Calculated properties

We ran DFT-LDA on the (100) LaRu₂P₂ surface [I4/mmm, #139] (8.1 Å thick layer) and found that its work function is 4.4 eV. When the (11-20) Ga₂O₃ surface [R-3, #148] (10.2 Å thick layer) is calculated with PBE+D3, the ionization energy is 7.6 eV. We ran rSCAN on an atomically thin sheet of HfSSe [P2₁/m, #11] (thickness 1 layer) and found that its ionization energy is 6.2 eV. In the lab, Ag5Zn8 (I-43m) shows a = 9.351 Å (D8_2). We ran GGA-PBEsol on Ag5Zn8 [I-43m] and found that its lattice constant a is 9.227 Å. When Hf₂ZrC₃ [C2/m, #12] is calculated with vdW-DF-C09 (remark: doubtful: it includes the strain energy of another functional's geometry), the energy of formation is -1.1 eV/atom. We ran r²SCAN on the (100) In₅P₃Bi₂ surface [I-4m2, #119] (8.8 Å thick layer) (remark: doubtful: it includes the strain energy of another functional's geometry) and found that its surface energy is 0.4 J/m2. When a sheet of WMoTe4 [Pm] (2 layers) is calculated with PBE+D3(BJ), the cleavage energy is 0.6 J/m2. When Ge₄ZrNbTi₂O₁₆ [I222, #23] is calculated with GGA-PBEsol, the density is 4.922 g/cm³, the mean distance to the nearest neighbour is 1.907 Å, the lattice constant a is 5.310 Å, the lattice constant b is 9.894 Å, the lattice constant c is 10.61 Å and the mean distance from Zr to its 6 nearest neighbours is 2.064 Å. When the (101) Th₂Cu surface [I4/mcm, #140] (6.7 Å thick layer) is calculated with GGA-PBEsol, the surface energy is 1.4 J/m2. We ran optB88-vdW on the (010) Ta₂VC₃ surface [Immm, #71] (8.7 Å thick layer) and found that its work function is 4.0 eV. When In₂GaSb₃ [Imm2, #44] is calculated with PET-OMAD-S (machine-learned potential), the energy of formation is -0.1 eV/atom. When SiO2 (P3121) is measured, the volume is 12.58 Å³/atom (diffraction). We ran non-SCC DFTB (tight binding) on SiO₂ [P2₁, #4] and found that its volume is 14 Å³/atom. When V₂CrTa₃C₆ [P-6, #174] is calculated with GGA-PBE, the energy of formation is 0.0 eV/atom. When an atomically thin sheet of InGa₂Te₃ is calculated with GGA-PBEsol (remark: doubtful: the cell and its end members may not have kept one structure), the energy of mixing from GaTe and InTe as such sheets is 4.937 meV/atom. We ran GGA-PBE on the (110) surface of L10 FeNi [P4/mmm] (8.7 Å film) and found that its net moment is 1.7 μB/atom. When ordered Zr₀.₅Ti₀.₅S [P4mm, #99] is calculated with DFT-LDA, the density of states within about 0.2 eV of the Fermi level is 0.773 states/eV per atom and the mean Fermi velocity is 4.182 10⁵ m/s.